First-principles data

When Y2InSbO7 (space group Ama2) is calculated with MACE-MPA-0 (machine-learned potential), the volume per atom is 13.3 Å3/atom. We ran WC on Ag4Al (space group Immm) (at 10 GPa) and found that its calculated electronic band gap is 0.00 eV. When the lanthanum yttrium molybdenum oxide La2YMoO6 (space group No. 1) is calculated with PBEsol (remark: not the ground state), the magnetization M is 0.30 μB/atom. When ordered MgSe0.5Te0.5 (space group No. 160) (-1.2% (0001) biaxial strain) is calculated with HSE06, the calculated minimum vertical band gap is 2.560 eV, the elastic strain energy is 2.165 meV per atom and the mean in-plane stress σ_∥ (positive = tensile) is -0.954 GPa. When CaAs2O6 (space group No. 162) is calculated with HSE06, the calculated minimum vertical band gap is 5.727 eV. When the Y-Ir-In compound Y2Ir2In (space group No. 71) is calculated with PET-OMAD-S (machine-learned potential), the frequency of the lowest Γ-point optical mode (negative values denote imaginary frequencies) is 87.10 1/cm. We ran MACE-MPA-0 (machine-learned potential) on the potassium iridium sulfide KIrS2 (space group No. 166) and found that its volume per atom is 24.5 Å3/atom. When Mg2SnGeO6 (space group R3) is calculated with PBEsol, the volume per atom is 10.5 Å3/atom. When Ga2At3 (space group No. 141) is calculated with PBEsol (remark: doubtful: the k-mesh, or the interpolation on it, may be too coarse), the mean density of states in a window of roughly ±0.2 eV centred on E_F is 0.137 states/eV per atom. When ordered Cd0.2Zn0.8O (space group No. 160) is calculated with r2SCAN, the ΔE_f is -1.51 eV per atom. We ran PET-OMat-S (machine-learned potential) on Hf2ZnN (space group Cmcm) (remark: without LO-TO splitting) and found that its highest-frequency Γ mode without LO–TO splitting is 546 1/cm. We ran PBEsol+SOC on the terbium manganese cobalt silicide TbMnCoSi2 (space group No. 119) and found that its magnetization M is 1.45 μB/atom. When the V-Ru compound VRu2 (space group No. 71) (-0.8% (100) biaxial strain) is calculated with PBEsol, the volume per atom is 13.2 Å3/atom. We ran LDA on the calcium gallium oxide Ca3GaO (space group No. 221) and found that its calculated electronic band gap is 0.00 eV. When ordered In0.5Ga1.5S2Te (space group No. 8) is calculated with optPBE-vdW, the E_mix (ref. Ga2S2Te and In2S2Te, both I41md) is 0.928 meV per atom. When TiTa2Si3C6 (space group No. 156) (applied [0001]–[11-20] shear of +3.6%) is calculated with MACE-MPA-0 (machine-learned potential) (remark: without LO-TO splitting), the highest-frequency Γ mode without LO–TO splitting is 693 1/cm. We ran HSE03 on ordered KCd0.5Hg0.5Sb (space group No. 187) and found that its calculated electronic band gap is 0.00 eV. We ran PBEsol on ordered In0.25Ga0.75N (space group No. 115) (uniaxially strained by +1.5% along [100]) and found that its volume per atom is 12.4 Å3/atom. We ran WC on the manganese aluminum silicide MnAlSi (space group No. 107) and found that its volume per atom is 12.0 Å3/atom. We ran PET-OMat-S (machine-learned potential) on In2B3P4As (space group No. 160) (remark: without LO-TO splitting) and found that its highest-frequency Γ mode without LO–TO splitting is 774 1/cm. When NaAgZnS2 (space group P3m1) is calculated with BEEF-vdW (remark: without LO-TO splitting), the highest-frequency Γ mode without LO–TO splitting is 251 1/cm. Measurements on Sr2In2O5 (Ima2) find a volume of 15.46 Å³/atom (diffraction). We ran PBEsol on the strontium indium oxide Sr2In2O5 (space group No. 121) and found that its volume per atom is 15.9 Å3/atom. When 4H-ZnS (space group No. 186) (uniaxially strained by +2% along [11-20]) is calculated with PET-MAD-S 1.6 (machine-learned potential), the elastic strain energy is 2.087 meV per atom and the uniaxial stress σ (positive in tension) is 1.753 GPa. We ran PET-MAD-S 1.6 (machine-learned potential) on Sr2SbSnAs (space group No. 11) (remark: without LO-TO splitting) and found that its highest-frequency Γ mode without LO–TO splitting is 199 1/cm.